{"compound": "SnGe4SSe4", "space_group": "R3m", "system": "(11-20) surface, 5.9 Å film", "method": "GW (G0W0 from r2SCAN)", "computed band gap [eV]": 1.9}
{"compound": "(10-11) Nb6Ru7 surface", "space_group": "R-3m, no. 166", "system": "13.1 Å thick layer", "method": "LDA", "work function [eV]": 4.1}
{"compound": "V5Cr", "space_group": "Cmmm, no. 65", "method": "r2SCAN", "volume [Å³ per atom]": 13}
{"compound": "NaO (sodium peroxide)", "space_group": "P63/mmc, no. 194", "system": "neutral Cu interstitial, 32-atom simulation cell", "method": "PBEsol", "net spin moment of the cell [μB]": 1, "largest spin moment on one atom [μB]": 0.192}
{"compound": "(110) K2NaRhF6 surface", "space_group": "Fm-3m, no. 225", "system": "8.9 Å thick layer", "method": "PBEsol", "electron affinity [eV]": 3.5}
{"compound": "RuIr6Ni", "space_group": "P4/mmm, no. 123", "system": "neutral Ir vacancy defect (next to 8 Ir and 4 Ni), 32-atom simulation cell", "method": "AM05", "density of states within about 0.4 eV of the Fermi level [states/eV per atom]": 1.146}
{"compound": "Mg12RhIn3", "space_group": "P4/mmm, no. 123", "system": "Pb atom occupying an In lattice site (site 2 of 2), on 1 of 6 sublattice sites", "method": "LDA", "remark": "doubtful: it includes the strain energy of another functional's geometry", "substitution energy [eV]": 0.0}
{"compound": "Sr3Cr2O8", "space_group": "C2, no. 5", "measured": "Sr3Cr2O8 (monoclinic, orbitally ordered, C2/c): saturation moment per atom = 0.1515 μB (single crystal, in a saturating field, 1.5 K, pulsed high-field magnetisation)", "method": "PBEsol", "magnetic moment [μB per atom]": 0.2}
{"compound": "Hg3Zn2Te5", "space_group": "C2", "system": "(100) surface, 20.0 Å film", "method": "r2SCAN+D3(BJ)", "electron affinity [eV]": 4.4}
{"compound": "Bi2Se3 (bismuth selenide)", "space_group": "P-1, no. 2", "system": "neutral Se vacancy defect (4-fold site), 30-atom simulation cell", "measured": "undoped Bi2Se3 (tetradymite, R-3m): band gap = 0.27 eV (298 K)", "method": "HSE06", "computed widest gap near the Fermi level [eV]": 1.018, "computed gap between filled and empty levels [eV]": 1.018}
{"compound": "(11-20) ordered K0.8Na0.2At surface", "space_group": "R-3m, no. 166", "system": "10.0 Å thick layer", "method": "PBEsol", "ionization energy [eV]": 5.2}
{"compound": "ZrTaSi", "space_group": "P4/nmm", "system": "(100) surface, 7.6 Å film", "method": "optB88-vdW", "density of states within about 0.2 eV of the Fermi level [states/eV per atom]": 0.991}
{"compound": "HfZr4PtS12", "space_group": "C2/m, no. 12", "method": "rev-vdW-DF2", "volume [Å³ per atom]": 22}
{"compound": "CrNi14Ga", "space_group": "P4/mmm", "method": "r2SCAN", "lattice constant a [Å]": 4.959, "lattice constant c [Å]": 7.030}
{"compound": "W2SnTe2S2Se2", "system": "two-dimensional (2D) nanosheet", "method": "LDA", "remark": "doubtful: it includes the strain energy of another functional's geometry", "energy of mixing from W2SnS4Se2 and W2SnTe4Se2 as such sheets [meV/atom]": -16.71}
{"compound": "LaIrZn", "space_group": "P-6m2, no. 187", "method": "HSE06", "density of states within about 0.2 eV of the Fermi level [states/eV per atom]": 0.425, "mean Fermi velocity [10⁵ m/s]": 4.679}
{"compound": "TaNbMo5P7", "space_group": "P3m1, no. 156", "system": "neutral H interstitial, 42-atom simulation cell", "method": "r2SCAN", "largest shift of a host atom [Å]": 0.037}
{"compound": "(010) Ag2AsSe3 surface", "space_group": "Imm2, no. 44", "system": "12.0 Å thick layer", "method": "r2SCAN+D4", "surface energy [J/m²]": 0.3}
{"compound": "(001) Rh8Ni surface", "space_group": "I4/mmm, no. 139", "system": "5.6 Å thick layer", "method": "PBEsol", "work function [eV]": 5.0}
{"compound": "LaAu4", "space_group": "I4/mmm, no. 139", "method": "HSE06", "density of states within about 0.2 eV of the Fermi level [states/eV per atom]": 0.298}
{"compound": "Zr8Ge2C3N3", "space_group": "P-3m1, no. 164", "system": "neutral C on the N site (site 1 of 2), 48-atom simulation cell", "method": "r2SCAN+SOC", "density of states within about 0.4 eV of the Fermi level [states/eV per atom]": 0.280}
{"compound": "ordered In0.75Al0.25As", "space_group": "Amm2, no. 38", "method": "r2SCAN", "lattice constant a [Å]": 4.242, "lattice constant b [Å]": 8.483, "lattice constant c [Å]": 11.99}
{"compound": "SrAu2In", "space_group": "P63/mmc, no. 194", "system": "neutral In on the Au site, 32-atom cell, μi = μi(pure element)", "method": "r2SCAN+SOC", "remark": "doubtful: it includes the strain energy of another functional's geometry", "formation energy [eV]": 0.4}
{"compound": "(100) HgZn2S2Te surface", "space_group": "Imm2, no. 44", "system": "8.0 Å thick layer", "method": "Stillinger-Weber (force field)", "surface energy [J/m²]": 0.8}